Simulation summary

orthorhombic ditantalum pentoxide [Pmmn, orthorhombic], Mn_Ta defect, 12.5% Mn doping; PBE0; calculated widest gap near the Fermi level 2.887 eV; calculated gap between filled and empty levels 2.887 eV; net spin moment of the cell 2 μB; largest spin moment on one atom 2.847 μB [measured: undoped Ta2O5 (phase not stated): band gap 3.9 eV]
4H-SnS2 [P63mc], Cd substituting for Sn, 1 in 18; rev-vdW-DF2 (remark: doubtful: the moment doesn't fit the electron count, so bands are partly filled on this k-mesh); calculated widest gap near the Fermi level 0.939 eV; calculated gap between filled and empty levels 0.000 eV [measured: undoped SnS2 (4-layer polytype, P63mc): band gap 2.22 eV (optical absorption)]
cubic YAgPd6O8 [Pm-3, cubic]; HSE06 hybrid DFT; calculated widest gap near the Fermi level 0.520 eV; calculated gap between filled and empty levels 0.520 eV
monoclinic VAl2Cl8 [C2/c, monoclinic]; M06-SX; calculated widest gap near the Fermi level 5.212 eV; calculated gap between filled and empty levels 5.212 eV; largest spin moment on one atom 2.715 μB
monoclinic strontium tetrafluoroberyllate [P21/c, monoclinic], Li_Be defect, sublattice concentration 1/8; HSEsol; calculated widest gap near the Fermi level 6.173 eV; calculated gap between filled and empty levels 2.870 eV; net spin moment of the cell 1 μB; largest spin moment on one atom 0.545 μB
monoclinic CsRb3Cd2Sn2 [Pm, monoclinic], neutral V_Sn defect (8-fold site), periodic cell with 32 atoms; HSE06 hybrid DFT (remark: doubtful); calculated widest gap near the Fermi level 0.292 eV; net spin moment of the cell 0.000 μB
Mg2Si2P3As [C2]; AM05; calculated widest gap near the Fermi level 1.252 eV; calculated gap between filled and empty levels 1.252 eV
monoclinic tritin tetraoxide [P21/c, monoclinic]; HSE06+D3(BJ); calculated widest gap near the Fermi level 2.516 eV; calculated gap between filled and empty levels 2.516 eV [measured: Sn3O4 (P21/c): band gap 2.61 eV (nanostructure, diffuse reflectance)]
2H delafossite YCuO2, Si_Cu defect, sublattice concentration 1/8; HSE06 hybrid DFT; calculated widest gap near the Fermi level 0.877 eV; calculated gap between filled and empty levels 0.877 eV; net spin moment of the cell 1 μB; largest spin moment on one atom 0.080 μB [measured: undoped YCuO2 (phase not stated): optical gap 3.5 eV]
hexagonal W2Se3Te [P-6m2, hexagonal], neutral Te_Se defect (site 1 of 3), periodic cell with 36 atoms; M11; calculated widest gap near the Fermi level 4.823 eV; calculated gap between filled and empty levels 4.823 eV
Cu2TlAlSe4 [I-4], Zn substituting for Al, 1 in 4; HSE06 hybrid DFT; calculated widest gap near the Fermi level 0.617 eV; calculated gap between filled and empty levels 0.000 eV
monoclinic Cd3ZnSn2O8 [Pm, monoclinic]; HSE06 hybrid DFT; calculated widest gap near the Fermi level 2.236 eV; calculated gap between filled and empty levels 2.236 eV
rhombohedral Al7P6Sb [R3, rhombohedral], neutral P_i defect, periodic cell with 56 atoms; MS2; calculated widest gap near the Fermi level 0.689 eV; calculated gap between filled and empty levels 0.000 eV
4H-germanium; HSEsol+SOC; calculated widest gap near the Fermi level 0.529 eV; calculated gap between filled and empty levels 0.529 eV
weberite-type Ag2ZnAlF7, Hg_Ag defect (8-fold site), sublattice concentration 1/8; HSE06 hybrid DFT (remark: doubtful: a hybrid seldom loses a moment, so this one has probably kept a false state from its start); calculated widest gap near the Fermi level 1.952 eV; calculated gap between filled and empty levels 0.000 eV; net spin moment of the cell 0.000 μB; largest spin moment on one atom 0.000 μB
orthorhombic disilver tungstate [Pnnm, orthorhombic], Mg_Ag defect (site 3 of 4), sublattice concentration 1/16; HSE06 hybrid DFT (remark: doubtful: it relaxed to a cell whose proportions differ from the given one's by over 8%); calculated widest gap near the Fermi level 3.024 eV; calculated gap between filled and empty levels 0.000 eV [measured: undoped Ag2WO4 (Fd-3m): band gap 3.21 eV (powder, diffuse reflectance)]
Ruddlesden-Popper Ba2ZrO4, Bi_Ba defect, sublattice concentration 1/10; r2SCAN meta-GGA; calculated widest gap near the Fermi level 1.833 eV; calculated gap between filled and empty levels 1.033 eV
orthorhombic YAgSeTe [Cmm2, orthorhombic]; LMBJ; calculated widest gap near the Fermi level 1.079 eV; calculated gap between filled and empty levels 1.079 eV
tetragonal CdRh2O4 [I41/amd, tetragonal], Ir_Rh defect, sublattice concentration 1/8; GW (G₀W₀@HSE06); calculated widest gap near the Fermi level 2.388 eV; calculated gap between filled and empty levels 2.388 eV
monoclinic In3Ga2Sb5 [Cm, monoclinic], Al_Ga defect, sublattice concentration 1/6; HSE06 hybrid DFT; calculated widest gap near the Fermi level 0.453 eV; calculated gap between filled and empty levels 0.453 eV
corundum-type In2O3 [R-3c], Se substituting for O, 1 in 24; v2-sregTM; calculated widest gap near the Fermi level 0.829 eV; calculated gap between filled and empty levels 0.829 eV [measured: undoped In2O3 (corundum (α), R-3c): optical gap 3.7 eV]
monoclinic Si2CN4 [Pc, monoclinic], Pd_Si defect, sublattice concentration 1/8; HSE06 hybrid DFT; calculated widest gap near the Fermi level 2.574 eV; calculated gap between filled and empty levels 1.314 eV
trigonal TlMnAlF6 [P312, trigonal], neutral Al_i defect, periodic cell with 27 atoms; HSE06 hybrid DFT; calculated widest gap near the Fermi level 1.595 eV; calculated gap between filled and empty levels 1.547 eV; net spin moment of the cell 14 μB; largest spin moment on one atom 4.446 μB
monoclinic CuInW2O8 [P2, monoclinic], neutral W_i defect, periodic cell with 24 atoms; HSE12; calculated widest gap near the Fermi level 1.570 eV; calculated gap between filled and empty levels 1.570 eV; net spin moment of the cell 2 μB; largest spin moment on one atom 1.485 μB
triclinic InAl2As3 [P1, triclinic]; HSE06 hybrid DFT; calculated widest gap near the Fermi level 1.781 eV; calculated gap between filled and empty levels 1.781 eV
orthorhombic In2Ga2PAs3 [Cmm2, orthorhombic], Al_In defect, sublattice concentration 1/8; HSE06 hybrid DFT; calculated widest gap near the Fermi level 1.014 eV; calculated gap between filled and empty levels 1.014 eV
SrCO3 [Imm2]; AM05; calculated widest gap near the Fermi level 4.568 eV; calculated gap between filled and empty levels 4.568 eV
rhombohedral NiPtO3 [R-3, rhombohedral], Cl_O defect, sublattice concentration 1/24; r2SCAN0 (remark: not the ground state; doubtful); calculated widest gap near the Fermi level 2.844 eV
rhombohedral Mg2Zn3S3Te2 [R3m, rhombohedral]; HLE16; calculated widest gap near the Fermi level 1.810 eV; calculated gap between filled and empty levels 1.810 eV
K2PtC6N6 [P-31m], Ga substituting for C, 1 in 18; HSE12 (remark: doubtful); calculated widest gap near the Fermi level 3.091 eV
monoclinic K2NaTlI4 [P2/m, monoclinic], neutral V_K defect (site 2 of 2), periodic cell with 32 atoms; optB88-vdW; calculated widest gap near the Fermi level 3.381 eV; calculated gap between filled and empty levels 0.000 eV
InS [Pnnm], Fe substituting for S, 1 in 16; HSE06 hybrid DFT; calculated widest gap near the Fermi level 1.111 eV; calculated gap between filled and empty levels 1.111 eV; net spin moment of the cell 2 μB; largest spin moment on one atom 3.017 μB [measured: undoped InS (orthorhombic, Pnnm): band gap 1.9 eV]